DFT results

DFT (PBEsol) predicts that Co2NiAg (space group I4/mmm, tetragonal) has a formation energy of 0.33 eV per atom.
SevenNet-0 (machine-learned potential) predicts that Pd6GeSi2 (space group P-62m, hexagonal) (remark: doubtful: it relaxed to a cell whose proportions differ from the given one's by over 8%) has a formation energy of -0.62 eV per atom.
revPBE gives KInF4 (space group I-4m2) a formation energy of -2.42 eV per atom.
PET-OMat-S (machine-learned potential) gives Cd3Mg3S5Se (space group P3m1, trigonal) a formation energy of -1.01 eV per atom.
MACE-MPA-0 (machine-learned potential) predicts that ZrVAl6 (space group P4/mmm, tetragonal) has a formation energy of -0.30 eV per atom.
DFT-LDA predicts that ScB5N6 (space group P-62m, hexagonal) (remark: doubtful: it includes the strain energy of another functional's geometry) has a formation energy of -1.27 eV per atom.
DFT-LDA gives Ge3C (space group Cm, monoclinic) (remark: doubtful: it includes the strain energy of another functional's geometry) a formation energy of 0.57 eV per atom.
PW91 gives ordered Sn0.4Ge0.2Si0.4 (space group R3m, rhombohedral) a formation energy of 0.13 eV per atom.
SevenNet-0+D3(BJ) (machine-learned potential) gives Ba2AlNbO6 (space group Fm-3m, cubic) a formation energy of -3.01 eV per atom.
DFT (PBE) gives Y2Ni8GaAl (space group Cmmm, orthorhombic) (remark: doubtful: it includes the strain energy of another functional's geometry) a formation energy of -0.49 eV per atom.
rev-vdW-DF2 gives W3TiS7Se (space group P3m1, trigonal) a formation energy of -0.99 eV per atom.
SevenNet-l3i5+D3(BJ) (machine-learned potential) gives marcasite-type FeSe2 (space group Pnnm) a formation energy of -0.48 eV per atom. Experiment gives FeSe2 (Pnnm) a formation enthalpy of -109 kJ/mol (give or take 0.052, at 298 K).
r2SCAN meta-GGA predicts that ordered K1.5Rb1.5Bi (space group P-6m2, hexagonal) has a formation energy of -0.49 eV per atom.
PET-OMat-S (machine-learned potential) predicts that RhSBr (space group Pmmn, orthorhombic) (remark: doubtful: it includes the strain energy of another functional's geometry) has a formation energy of -0.52 eV per atom.
DFT (PBE) predicts that La2FeSiO6 (space group P4/mmm, tetragonal) (remark: doubtful: it includes the strain energy of another functional's geometry) has a formation energy of -2.71 eV per atom.
DFT-LDA predicts that ordered Sn0.25Si0.75O2 (space group C2, monoclinic) has a formation energy of -2.73 eV per atom.